Computed values

1. triclinic C16H8N2 (P-1, No. 2), under 2 GPa pressure: HSE06+D3 atomic volume 9 A^3/atom [experiment: C16H8N2 (P-1) at ambient pressure: volume = 10.40 Å³/atom (293 K, diffraction)]
2. BaMg2LaFe (P4/mmm): SevenNet-l3i5 (machine-learned potential) atomic volume 30 A^3/atom